Calculated properties

PW91 run on bcc Fe (Im-3m) finished: average volume per atom = 11.5 A^3/atom [lab value: volume 11.64 Å³/atom (10 K, diffraction)]